Calculations on Be3ZnS3Te in R3m with DFT-PBEsol (remark: without LO-TO splitting) yield a highest zone-center phonon frequency of 606 cm⁻¹.

With r²SCAN-L, we obtain for Au2Zn in Cmc21 a computed band gap of 0.00 eV.

Calculations on β-Mg2Si with DFT-PBEsol yield a volume of 21.1 Å³ per atom. In the lab, it shows a volume of 21.22 Å³/atom (diffraction).

Calculations on PbSnO3 in R-3, #148 (at a pressure of 6 GPa) with DFT-HSE06 yield a computed band gap of 3.63 eV. In the lab, PbSnO3 (Fd-3m) at ambient pressure shows a band gap of 2.8 eV (powder, UV-vis diffuse reflectance).